Calculated properties

ZnSe in R3m, +2% biaxial strain in the (0001) plane; Stillinger-Weber (force field) (remark: without LO-TO splitting); highest optical phonon frequency at Γ 331 cm-1 [measured: unstrained ZnSe (zincblende, F-43m): highest zone-centre phonon = 207 cm⁻¹ (Raman scattering)]
orthorhombic Li₃Sc₃Ag₃Al₂Ga in Imm2, -1% isotropic strain within the (001) plane; mTASK; calculated smallest valence-to-conduction band gap at the same k-point 0.449 eV
MoVTe4 in P-6m2; HSE06 hybrid DFT; calculated band gap 0.47 eV
trigonal ZrPtS₃Te in P3m1, +1% biaxial (0001) strain at constant perpendicular cell length; HSEsol+SOC; calculated smallest valence-to-conduction band gap at the same k-point 1.032 eV
orthorhombic ZrTaB₄ in Immm; DFT-LDA; formation energy per atom -0.92 eV atom⁻¹
orthorhombic TaW₃Ag₂ in Cmmm; r2SCAN meta-GGA; density of states N(E) averaged over approximately E_F ± 0.2 eV 0.591 states/eV per atom; unscreened plasma energy averaged over polarisation directions 5.491 eV; bulk resistivity × MFP, directional mean 10.18 10⁻¹⁶ Ω m²
tetragonal La₂AsTe in P4/mmm; RPA@r2SCAN; formation energy per atom -1.67 eV atom⁻¹
trigonal Sc₂AgGa₃ in P3m1; WC; density of states N(E) averaged over approximately E_F ± 0.2 eV 0.292 states/eV per atom
orthorhombic BaGa₂Se₄ in Cccm; HSE06 hybrid DFT; V/N 29.6 Å3/atom
hexagonal CuAg in P6/mmm, cell parameters taken from CuIn; DFT (PBEsol); density of states N(E) averaged over approximately E_F ± 0.2 eV 0.323 states/eV per atom
TaZn2Si in P4/mmm; PET-OMat-S (machine-learned potential) (remark: without LO-TO splitting); highest optical phonon frequency at Γ 274 cm-1
Rb3RhH6 in Fm-3m; DSH; calculated smallest valence-to-conduction band gap at the same k-point 6.331 eV
tetragonal CsRbK₄Te₂H₂ in I4/mmm; DFT-LDA; formation energy per atom -0.75 eV atom⁻¹
trigonal La₂C in P-3m1, cell parameters taken from Y₂C; r2SCAN meta-GGA (remark: doubtful); ρ_ab (phonon-limited, 300 K) 61.27 μΩ cm; phonon contribution to the c-axis resistivity at 300 K 40.95 μΩ cm; λ_e-ph 0.220; mean free path l_e of conduction electrons at 300 K 9.710 nm
trigonal MgCdZnS₃ in P3m1; r2SCAN meta-GGA; formation energy per atom -1.12 eV atom⁻¹
orthorhombic YZn₃Cu₂ in Cmmm; r2SCAN meta-GGA; theoretical density 7.263 g/cm³; ⟨d_NN⟩ 2.594 Å; cell length a 5.096 Å; b 9.021 Å; c-axis length 4.099 Å; average Cu-site bond length (8 nearest neighbors) 2.539 Å